First-principles data

* cubic BaZrO3 (Pm-3m, No. 221), gadolinium atom occupying a barium lattice site, doped with 12.5% gadolinium: HSE06 hybrid DFT calculated max. energy gap near E_F 4.807 eV, calculated energy gap between occupied and unoccupied states 0.000 eV; vs experiment: undoped BaZrO3 (perovskite, Pm-3m): band gap = 5.0 eV (powder, optical spectroscopy)
* (11-20)-oriented WC-type RuB surface, 9.9 Å thick film: r²SCAN+SOC DOS near E_F (about ±0.2 eV) 0.416 states/eV per atom
* Ir8AgPtCu2 (Imm2, No. 44): HSE06 hybrid DFT enthalpy of formation 0.29 eV per atom
* (10-10)-oriented La2PtSe surface (R-3m, No. 166), 12.0 Å thick film: DFT (PBEsol) work function 3.27 eV
* NbW2S3Te3 (Cm), As substituting for S (site 2 of 3), 1 in 9: r²SCAN+rVV10+SOC DOS near E_F (about ±0.4 eV) 0.322 states/eV per atom
* NaBi2 (Fd-3m, No. 227), tin atom occupying a bismuth lattice site, sublattice concentration 1/16: DFT (PBEsol) (remark: doubtful) DOS near E_F (about ±0.4 eV) 0.293 states/eV per atom
* La8Ge3AsTe4 (R-3m, No. 166), neutral missing tellurium atom (site 1 of 2), 32-atom supercell, referenced to the pure elements: DFT-LDA (remark: doubtful: it includes the strain energy of another functional's geometry) defect formation energy 4.45 eV
* Y2Pt2Ga2Sn (P1, No. 1): PET-MAD-S 1.6 (machine-learned potential) enthalpy of formation -0.98 eV per atom
* (110)-oriented KPbF2Br surface (Cmcm, No. 63), 10.8 Å thick film: optB86b-vdW calculated VBM–CBM gap 3.76 eV
* Rh2PtAl (I-4m2): HSE06 hybrid DFT DOS near E_F (about ±0.4 eV) 0.744 states/eV per atom
* BiFeAl2O6 (R3, No. 146), neutral missing oxygen atom (4-fold site), 40-atom supercell, referenced to the pure elements: r2SCAN meta-GGA (remark: not the ground state) defect formation energy 3.70 eV
* (100)-oriented Y5Bi4Se surface (I4/m, No. 87), 14.5 Å thick film: r2SCAN meta-GGA nearest-neighbor distance averaged over all atoms 3.002 Å, distance between the top and bottom atomic planes of the slab 14.30 Å, shortest nearest-neighbor distance 2.963 Å
* LiAlTe2 (I-42d, No. 122), zinc atom occupying an aluminum lattice site, sublattice concentration 1/10: HSE06 hybrid DFT calculated max. energy gap near E_F 2.979 eV, calculated energy gap between occupied and unoccupied states 0.000 eV
* AgGaSeSO8 (Cm, No. 8): HSE06 hybrid DFT enthalpy of formation -1.15 eV per atom
* Nb3S4 (P-3m1, No. 164), antimony atom occupying a niobium lattice site (site 1 of 2), sublattice concentration 1/12: rVV10 DOS near E_F (about ±0.4 eV) 0.407 states/eV per atom
* (110)-oriented Cu2CdSiS2Se2 surface (Fmm2, No. 42), 13.9 Å thick film: DFT (PBEsol) ionization potential 5.46 eV
* (10-10)-oriented MgScAu2 surface (P63/mmc, No. 194), 11.8 Å thick film: HSEsol work function 3.96 eV
* pyrochlore Lu2Zr2O7: HSE06 hybrid DFT onset of the high-absorption region (α ≥ 10/μm) 5.896 eV, reflectance R at λ = 589 nm 12.04 %, n(589 nm) 2.062, Im(ñ) at 589 nm 0.000, n(193 nm) 2.653, Im(ñ) at 193 nm 0.325
* HfTiSi (P-62m, No. 189): WC DOS near E_F (about ±0.2 eV) 0.527 states/eV per atom
* Y6FeSb2 (P-62m, No. 189), lead atom occupying an antimony lattice site, sublattice concentration 1/6: DFT (PBEsol) unit cell dimension a 8.118 Å, c-axis length 4.109 Å, ⟨d⟩ from the doped site to its 9 NNs 3.222 Å, ΔV/V (per-atom volumes) 0.552 %
* Ca2NF (Fd-3m), (001) surface, 4.9 Å film: PET-MAD-S 1.6 (machine-learned potential) E_surf 0.70 J m⁻²
* SrPtGa3 (Cmcm, No. 63): DFT (PBEsol) enthalpy of formation -0.71 eV per atom
* SnGe2 (I-4m2, No. 119), aluminum atom occupying a germanium lattice site (next to 4 Sn), sublattice concentration 1/20: rev-vdW-DF2 (remark: doubtful: it includes the strain energy of another functional's geometry) energy of substitution 0.28 eV
* BaCa2Mg2In2 (R-3m), (11-20) surface, 10.2 Å film: r2SCAN meta-GGA E_surf 0.72 J m⁻²